Crystal  Space group  System  Theory  Remark  Result  lab value
Ag₈Cu₈Ti₄SeS₁₅  Cm  -  DD-RSH-CAM  -  calculated widest DOS gap near the Fermi level EF 2.958 eV; calculated energy separation between the highest filled and lowest empty states 2.958 eV  -
BaPd2S4  P21/m  Te substituting for S (next to 1 S), 1 in 32  DFT-LDA  -  calculated widest DOS gap near the Fermi level EF 0.787 eV; calculated energy separation between the highest filled and lowest empty states 0.787 eV  -
AcHgO₆I  P312  neutral Cu interstitial defect, 27-site supercell  hybrid DFT (HSE06)  -  calculated widest DOS gap near the Fermi level EF 2.101 eV; calculated energy separation between the highest filled and lowest empty states 0.000 eV  -
wurtz-stannite MgCu₂SiS₄  -  Ru-for-Si substitution, site fraction 1/4  RS-DDH  doubtful  calculated widest DOS gap near the Fermi level EF 1.784 eV  undoped MgCu2SiS4 (Pmn21): band gap 3.2 eV (powder, UV/Vis/NIR diffuse reflectance)
Ba3V2O8  R-3m  Zr substituting for Ba (6-fold site), 8.33% Zr  hybrid DFT (HSE06)  doubtful: the cell's symmetry or starting geometry may have kept it from a lower structure  calculated widest DOS gap near the Fermi level EF 4.238 eV; calculated energy separation between the highest filled and lowest empty states 0.232 eV; highest spin magnetic moment among all atomic sites 0.231 Bohr magnetons  undoped Ba3V2O8 (R-3m): band gap 3.57 eV (powder, UV-vis diffuse reflectance)
Cs2CoS2F  P-3m1  neutral Co-on-S antisite, 24-atom cell  evGW0@r2SCAN  doubtful  calculated widest DOS gap near the Fermi level EF 0.359 eV; calculated energy separation between the highest filled and lowest empty states 0.359 eV  -
thortveitite-type In₂Si₂O₇  -  Li-for-Si substitution, site fraction 1/6  hybrid DFT (HSE06)  -  calculated widest DOS gap near the Fermi level EF 1.717 eV; calculated energy separation between the highest filled and lowest empty states 1.280 eV; total magnetic moment per cell 3 Bohr magnetons; highest spin magnetic moment among all atomic sites 0.776 Bohr magnetons  -
Cs2HgF4  I4/mmm  Rb substituting for Cs, 10% Rb  hybrid DFT (HSE06)  -  calculated widest DOS gap near the Fermi level EF 3.792 eV; calculated energy separation between the highest filled and lowest empty states 3.792 eV  -
chalcopyrite CuInSe2  I-42d  -  PBE0-1/3  -  calculated widest DOS gap near the Fermi level EF 2.237 eV; calculated energy separation between the highest filled and lowest empty states 2.237 eV  band gap 1.02 eV (chalcopyrite, 300 K)
Pb₃CdSnS₅  Cm  neutral H interstitial defect, 30-site supercell  DFT (r2SCAN)  -  calculated widest DOS gap near the Fermi level EF 0.748 eV; calculated energy separation between the highest filled and lowest empty states 0.000 eV  -
Cs₂ZrI₃Cl₃  Fmm2  Te-for-Cl substitution (site 2 of 2), 8.33% Te-doped  hybrid DFT (HSE06)  -  calculated widest DOS gap near the Fermi level EF 1.583 eV; calculated energy separation between the highest filled and lowest empty states 1.583 eV; total magnetic moment per cell 1 Bohr magnetons; highest spin magnetic moment among all atomic sites 0.552 Bohr magnetons  -
ordered Cd₀.₂₅Zn₀.₇₅Te  P1  -  TASK  -  calculated widest DOS gap near the Fermi level EF 2.270 eV; calculated energy separation between the highest filled and lowest empty states 2.270 eV  -
Sc₆MoO₁₂  R3̄  Sn-for-Sc substitution, site fraction 1/18  r2SCAN+rVV10  -  calculated widest DOS gap near the Fermi level EF 2.296 eV; calculated energy separation between the highest filled and lowest empty states 0.525 eV  -
SrNb₂V₂O₁₁  Cm  Zr-for-vanadium substitution (site 1 of 2), site fraction 1/4  DD-PBE0  doubtful  calculated widest DOS gap near the Fermi level EF 2.338 eV  undoped SrNb2V2O11 (Cm): band gap 2.01 eV (powder, UV-vis diffuse reflectance)
MgHN  Ama2  -  DFT-LDA  -  calculated widest DOS gap near the Fermi level EF 2.603 eV; calculated energy separation between the highest filled and lowest empty states 2.603 eV  -
Na₂MnGeO₄  Pc  Cu-for-Mn substitution, site fraction 1/4  hybrid DFT (HSE06)  doubtful: the cell isn't fully relaxed  calculated widest DOS gap near the Fermi level EF 2.356 eV; calculated energy separation between the highest filled and lowest empty states 2.356 eV; total magnetic moment per cell 16 Bohr magnetons; highest spin magnetic moment among all atomic sites 4.253 Bohr magnetons  -
Mg₂Mo₃O₈  P6₃mc  -  r2SCAN+D3(BJ)  -  calculated widest DOS gap near the Fermi level EF 1.050 eV; calculated energy separation between the highest filled and lowest empty states 1.050 eV  -
ZnSnGe₂O₇  C2  -  hybrid DFT (HSE06)  -  calculated widest DOS gap near the Fermi level EF 4.124 eV; calculated energy separation between the highest filled and lowest empty states 4.124 eV  -
CsFeMo₂O₈  P3̄  neutral antisite Fe on the Mo sublattice, 36-site supercell  DFT (r2SCAN)  not the ground state  calculated widest DOS gap near the Fermi level EF 1.267 eV; calculated energy separation between the highest filled and lowest empty states 1.267 eV  -
Ga₂Al₅As₇  R3m  -  evGW0@PBEsol  -  calculated widest DOS gap near the Fermi level EF 1.639 eV; calculated energy separation between the highest filled and lowest empty states 1.639 eV  -
monoclinic As₂Te₃  -  Be-for-As substitution (6-fold site), 12.5% Be-doped  r2SCAN+rVV10  -  calculated widest DOS gap near the Fermi level EF 0.518 eV; calculated energy separation between the highest filled and lowest empty states 0.000 eV  undoped As2Te3 (monoclinic, C2/m): band gap 1.0 eV (0 K)
ordered Ge₀.₆Si₀.₄  I4̄m2  Al-for-Si substitution (site 1 of 2), site fraction 1/20  GFN1-xTB (tight binding)  -  calculated widest DOS gap near the Fermi level EF 0.242 eV; calculated energy separation between the highest filled and lowest empty states 0.000 eV  Ge0.6Si0.4 (alloy, amorphous): optical gap 1.41 eV (film, hydrogenated alloy)
K₂Na₃AuO₄  C2/m  neutral K self-interstitial, 30-site supercell  DD-r2SCANH  doubtful  calculated widest DOS gap near the Fermi level EF 2.790 eV  -
Li₃AlGa₂O₆  Cm  -  DD-r2SCANH  -  calculated widest DOS gap near the Fermi level EF 4.499 eV; calculated energy separation between the highest filled and lowest empty states 4.499 eV  -
Na₂CaSnBr₆  R3  Li-for-Na substitution (site 2 of 2), site fraction 1/6  DFT (r2SCAN)  -  calculated widest DOS gap near the Fermi level EF 3.683 eV; calculated energy separation between the highest filled and lowest empty states 3.683 eV  -
Mg₂ZnO₃  P4₂/mmc  In-for-Zn substitution, site fraction 1/4  DFT-LDA  -  calculated widest DOS gap near the Fermi level EF 1.859 eV; calculated energy separation between the highest filled and lowest empty states 0.000 eV  -
LiLuNiSn  F4̄3m  neutral Li vacancy defect, 32-site supercell  hybrid DFT (HSE06)  -  calculated widest DOS gap near the Fermi level EF 0.395 eV; calculated energy separation between the highest filled and lowest empty states 0.000 eV  -
Cd₅Zn₂STe₆  P1  Bi-for-Te substitution (site 6 of 6), site fraction 1/12  DD-RSH-CAM  -  calculated widest DOS gap near the Fermi level EF 0.839 eV; calculated energy separation between the highest filled and lowest empty states 0.000 eV; highest spin magnetic moment among all atomic sites 0.228 Bohr magnetons  -
2H-CuAlO₂  P6₃/mmc  -  HISS  -  calculated widest DOS gap near the Fermi level EF 4.465 eV; calculated energy separation between the highest filled and lowest empty states 4.465 eV  -
beta-ZnMoO₄  -  Re-for-Zn substitution, site fraction 1/4  hybrid DFT (HSE06)  -  calculated widest DOS gap near the Fermi level EF 1.394 eV; calculated energy separation between the highest filled and lowest empty states 1.036 eV; total magnetic moment per cell 1 Bohr magnetons  undoped ZnMoO4 (P2/c): band gap 3.17 eV (powder, diffuse reflectance)
ordered ZnS₀.₅Se₀.₅  Pm  neutral S vacancy defect (site 2 of 3), 24-site supercell  DFT (PBEsol)  -  calculated widest DOS gap near the Fermi level EF 1.291 eV; calculated energy separation between the highest filled and lowest empty states 1.291 eV  -
In3GaP4  Pm  Fe substituting for Ga, 1 in 4  DD-r2SCANH  -  calculated widest DOS gap near the Fermi level EF 1.059 eV; calculated energy separation between the highest filled and lowest empty states 1.059 eV; total magnetic moment per cell 5 Bohr magnetons; highest spin magnetic moment among all atomic sites 3.741 Bohr magnetons  In0.75Ga0.25P (P63mc): band gap 1.6 eV (nanostructure, 10 K, photoluminescence assigned to band-to-band emission)